Computed values

Task: estimate the PBE result for B1 BaSe.
Answer: Voigt–Reuss–Hill shear modulus 21.19 GPa, E_Hill 53.14 GPa, elastic stiffness c11 80.02 GPa, elastic stiffness c12 13.92 GPa, elastic stiffness c44 15.62 GPa and Poisson's ratio (Voigt–Reuss–Hill average) 0.254

Task: estimate the PET-OMat-S (machine-learned potential) result for ZnHg3Cd4Te8 [C2].
Answer: Voigt–Reuss–Hill shear modulus 14.11 GPa, E_Hill 37.25 GPa, frequency of the highest optical mode at Γ in the computed cell 153.0 1/cm, excess enthalpy over a mechanical mixture of I-42d ZnCdTe2 and I-42d HgCdTe2 3.531 meV atom⁻¹, Poisson's ratio (Voigt–Reuss–Hill average) 0.320 and aggregate compressional wave velocity V_P 2.927 km/s

Q: What does r²SCAN+D3(BJ) give for In3GaSb2P2 [Amm2]?
A: The Voigt–Reuss–Hill shear modulus is 28.98 GPa, the E_Hill is 74.66 GPa, the frequency of the highest optical mode at Γ in the computed cell is 311.9 1/cm, the excess enthalpy over a mechanical mixture of Amm2 In3GaSb4 and Amm2 In3GaP4 is 57.65 meV atom⁻¹, the Poisson's ratio (Voigt–Reuss–Hill average) is 0.288 and the Vickers hardness predicted by an empirical model is 4.376 GPa.

Task: estimate the PET-MAD-S 1.6 (machine-learned potential) result for HfZr2TiN4 [Cmmm].
Answer: Voigt–Reuss–Hill shear modulus 136.7 GPa and E_Hill 339.3 GPa

Q: What does r2SCAN give for chalcopyrite CdGeAs2?
A: The Voigt–Reuss–Hill shear modulus is 31.02 GPa, the E_Hill is 79.65 GPa, the elastic stiffness c11 is 92.51 GPa, the elastic stiffness c12 is 46.19 GPa, the elastic stiffness c13 is 48.62 GPa and the elastic stiffness c33 is 81.62 GPa.
In the lab, CdGeAs2 (I-42d) shows a shear modulus of 28 GPa, a Young's modulus of 76.2 GPa, a C11 of 94.5 GPa (chalcopyrite, single crystal, 290 K, ultrasonic wave velocity), a C12 of 60.5 GPa (single crystal), a C13 of 59.7 GPa (tetragonal, single crystal, 298 K) and a C33 of 86.6 GPa (single crystal).

Q: What does SevenNet-0 (machine-learned potential) give for YScTaNbO8 [C2]?
A: The Voigt–Reuss–Hill shear modulus is 56.17 GPa, the E_Hill is 149.4 GPa, the frequency of the highest optical mode at Γ in the computed cell is 777.0 1/cm, the excess enthalpy over a mechanical mixture of C2 Y2TaNbO8 and C2 Sc2TaNbO8 is 11.62 meV atom⁻¹, the Poisson's ratio (Voigt–Reuss–Hill average) is 0.330 and the aggregate compressional wave velocity V_P is 5.989 km/s.

Task: estimate the SevenNet-l3i5+D3(BJ) (machine-learned potential) result for Na2TaNbO6 [R3].
Answer: Voigt–Reuss–Hill shear modulus 54.39 GPa, E_Hill 141.8 GPa, frequency of the highest optical mode at Γ in the computed cell 905.2 1/cm, Poisson's ratio (Voigt–Reuss–Hill average) 0.304, aggregate compressional wave velocity V_P 5.813 km/s and transverse wave speed c_T in a polycrystalline solid 3.086 km/s

Task: estimate the PET-OMat-S (machine-learned potential) result for HfV2C3 [Immm].
Answer: Voigt–Reuss–Hill shear modulus 154.0 GPa, E_Hill 387.0 GPa, frequency of the highest optical mode at Γ in the computed cell 708.1 1/cm, excess enthalpy over a mechanical mixture of Fm-3m HfC and Fm-3m VC 110 meV atom⁻¹, Poisson's ratio (Voigt–Reuss–Hill average) 0.256 and aggregate compressional wave velocity V_P 7.398 km/s

Task: estimate the PET-OMAD-S (machine-learned potential) result for SnSiC2 [P3m1].
Answer: Voigt–Reuss–Hill shear modulus 108.3 GPa, E_Hill 266.1 GPa, elastic stiffness c11 314.8 GPa, elastic stiffness c12 93.62 GPa, elastic stiffness c13 65.67 GPa and elastic stiffness c33 390.5 GPa

Q: What does PBEsol give for Sc2InGaO6 [R3]?
A: The Voigt–Reuss–Hill shear modulus is 76.91 GPa, the E_Hill is 202.6 GPa, the frequency of the highest optical mode at Γ in the computed cell is 634.0 1/cm, the excess enthalpy over a mechanical mixture of R32 ScInO3 and R32 ScGaO3 is -2.539 meV atom⁻¹, the Poisson's ratio (Voigt–Reuss–Hill average) is 0.317 and the aggregate compressional wave velocity V_P is 7.277 km/s.

Q: What does MACE-MPA-0 (machine-learned potential) give for PdAuSn8 [C222]?
A: The Voigt–Reuss–Hill shear modulus is 9.86 GPa, the E_Hill is 27.84 GPa, the Poisson's ratio (Voigt–Reuss–Hill average) is 0.411, the aggregate compressional wave velocity V_P is 2.824 km/s, the transverse wave speed c_T in a polycrystalline solid is 1.097 km/s and the θ_D^el is 126.0 K.

Q: What does PET-OMat-S (machine-learned potential) give for zinc-blende GaP [F-43m]?
A: The Voigt–Reuss–Hill shear modulus is 49.73 GPa, the E_Hill is 122.2 GPa, the elastic stiffness c11 is 121.9 GPa, the elastic stiffness c12 is 51.75 GPa, the elastic stiffness c44 is 62.83 GPa and the Poisson's ratio (Voigt–Reuss–Hill average) is 0.229.
When GaP (F-43m) is measured, the shear modulus is 56.5 GPa, the Young's modulus is 142.9 GPa (zincblende, isotropic polycrystal average), the C11 is 141.2 GPa (single crystal, 300 K), the C12 is 63 GPa (zincblende), the C44 is 70.47 GPa (single crystal, 300 K) and the Poisson's ratio is 0.307 (zincblende).

Q: What does LDA give for ScBi2AlO6 [R3]?
A: The Voigt–Reuss–Hill shear modulus is 68.50 GPa, the E_Hill is 176.4 GPa, the elastic stiffness c11 is 272.6 GPa, the elastic stiffness c12 is 140.9 GPa, the elastic stiffness c13 is 71.24 GPa and the elastic stiffness c33 is 184.2 GPa.

Q: What does PET-OMat-S (machine-learned potential) give for Si7C3Ge4 [R3m]?
A: The Voigt–Reuss–Hill shear modulus is 59.10 GPa, the E_Hill is 145.9 GPa, the elastic stiffness c11 is 157.5 GPa, the elastic stiffness c12 is 36.35 GPa, the elastic stiffness c13 is 55.09 GPa and the elastic stiffness c33 is 239.9 GPa.

Q: What does SevenNet-0 (machine-learned potential) give for YTaO4 [P2_1]?
A: The Voigt–Reuss–Hill shear modulus is 73.31 GPa, the E_Hill is 190.5 GPa and the frequency of the highest optical mode at Γ in the computed cell is 763.8 1/cm.
Experimentally, YTaO4 (P2/c) has a Young's modulus of 182 GPa (film, nanoindentation).

Task: estimate the PET-OMat-S (machine-learned potential) result for Ti3CN2 [Immm].
Answer: Voigt–Reuss–Hill shear modulus 178.6 GPa and E_Hill 434.2 GPa

Task: estimate the PET-OMat-S (machine-learned potential) result for LaZn3PbSi [P6_3/mmc].
Answer: Voigt–Reuss–Hill shear modulus 10.98 GPa, E_Hill 30.98 GPa, frequency of the highest optical mode at Γ in the computed cell 197.9 1/cm, Poisson's ratio (Voigt–Reuss–Hill average) 0.411, aggregate compressional wave velocity V_P 3.174 km/s and transverse wave speed c_T in a polycrystalline solid 1.232 km/s

Q: What does PBEsol give for ScAl3N4 [Pm-3m]?
A: The Voigt–Reuss–Hill shear modulus is 195.1 GPa, the E_Hill is 461.3 GPa, the Poisson's ratio (Voigt–Reuss–Hill average) is 0.182, the aggregate compressional wave velocity V_P is 11.05 km/s, the transverse wave speed c_T in a polycrystalline solid is 6.887 km/s and the θ_D^el is 1079 K.

Q: What does PBE give for Ti2PtPdSi2 [Pmn21]?
A: The Voigt–Reuss–Hill shear modulus is 92.02 GPa, the E_Hill is 235.4 GPa, the Poisson's ratio (Voigt–Reuss–Hill average) is 0.279, the aggregate compressional wave velocity V_P is 5.981 km/s, the transverse wave speed c_T in a polycrystalline solid is 3.311 km/s and the θ_D^el is 445.8 K.

Q: What does PET-MAD-S 1.6 (machine-learned potential) give for KGaF4 [I-4m2]?
A: The Voigt–Reuss–Hill shear modulus is 15.23 GPa, the E_Hill is 38.75 GPa, the elastic stiffness c11 is 56.23 GPa, the elastic stiffness c12 is 20.03 GPa, the elastic stiffness c13 is 17.04 GPa and the elastic stiffness c33 is 38.87 GPa.

Q: What does PET-OMAD-S (machine-learned potential) give for PdPtTe2 [C2/m]?
A: The Voigt–Reuss–Hill shear modulus is 13.81 GPa and the E_Hill is 38.97 GPa.

Task: estimate the MACE-MPA-0 (machine-learned potential) result for Lu2ScTaO7 [Ama2].
Answer: Voigt–Reuss–Hill shear modulus 87.14 GPa, E_Hill 218.9 GPa, frequency of the highest optical mode at Γ in the computed cell 890.2 1/cm, excess enthalpy over a mechanical mixture of C2221 Lu3TaO7 and C2221 Sc3TaO7 -9.362 meV atom⁻¹, Poisson's ratio (Voigt–Reuss–Hill average) 0.256 and aggregate compressional wave velocity V_P 5.645 km/s

Q: What does PET-MAD-S 1.6 (machine-learned potential) give for Na5Ag3Se4 [P-43m]?
A: The Voigt–Reuss–Hill shear modulus is 16.61 GPa, the E_Hill is 43.10 GPa, the frequency of the highest optical mode at Γ in the computed cell is 224.9 1/cm, the excess enthalpy over a mechanical mixture of Fm-3m Na2Se and Fm-3m Ag2Se is -11.85 meV atom⁻¹, the Poisson's ratio (Voigt–Reuss–Hill average) is 0.298 and the aggregate compressional wave velocity V_P is 3.619 km/s.

Task: estimate the SevenNet-l3i5 (machine-learned potential) result for LaYScAlO6 [R3].
Answer: Voigt–Reuss–Hill shear modulus 77.97 GPa, E_Hill 200.2 GPa, frequency of the highest optical mode at Γ in the computed cell 687.9 1/cm, Poisson's ratio (Voigt–Reuss–Hill average) 0.284, aggregate compressional wave velocity V_P 6.891 km/s and transverse wave speed c_T in a polycrystalline solid 3.787 km/s